With PET-OMAD-S (machine-learned potential), we obtain for Al<sub>3</sub>Cu (P4/mmm) (remark: without LO-TO splitting) a highest-frequency Γ mode without LO–TO splitting of 283 cm-1.
With PBEsol, we obtain for PdAsSe (P2<sub>1</sub>3) (lattice parameters set to NiAsSe values) an average nearest-neighbor distance ⟨d<sub>NN</sub>⟩ of 2.388 Å and a mean bond length between the Pd site and its 6 nearest neighbours of 2.407 Å.
Calculations on ordered BeTe<sub>0.5</sub>Se<sub>0.5</sub> (P-4m2) with GFN1-xTB (tight binding) yield a maximum phonon frequency at Γ (simulation cell) of 688.2 cm-1 and a mixing enthalpy with respect to F-43m BeTe and F-43m BeSe of 44.95 meV atom⁻¹.
Calculations on NbTiB (P3m1) with PET-MAD-S 1.6 (machine-learned potential) yield an elastic tensor component C<sub>44</sub> of 41.36 GPa, a ν<sub>VRH</sub> of 0.313, an aggregate compressional wave velocity V<sub>P</sub> of 6.168 km s⁻¹, a polycrystalline shear wave velocity of 3.217 km s⁻¹ and a Debye characteristic temperature from elastic data of 440.9 K.
Calculations on B1 ScAs (-2.4% (001) biaxial strain) with r2SCAN yield an average volume per atom of 19.7 Å^3/atom. In the lab, unstrained ScAs (Fm-3m) shows a volume of 20.39 Å³/atom (diffraction).
With vdW-DF-cx, we obtain for HfSiC2 (P-4m2) an elastic tensor component C<sub>44</sub> of 22.57 GPa, a ν<sub>VRH</sub> of 0.391, an aggregate compressional wave velocity V<sub>P</sub> of 5.608 km s⁻¹, a polycrystalline shear wave velocity of 2.371 km s⁻¹ and a Debye characteristic temperature from elastic data of 338.3 K.
Calculations on AlGa<sub>2</sub>NAs<sub>2</sub> (I-4m2) with PET-OMat-S (machine-learned potential) yield an average volume per atom of 19.1 Å^3/atom.
With PBEsol, we obtain for ordered ZnS<sub>0.5</sub>Te<sub>0.5</sub> (P-4m2) an average volume per atom of 23.3 Å^3/atom.